DD-PBE0 run on Ag2CdSiS4 in Pmn21, +2.4% biaxial strain in the (010) plane finished: calculated band gap = 2.29 eV; vs lab value: unstrained Ag2CdSiS4 (Pmn21): band gap 2.56 eV (powder, diffuse reflectance)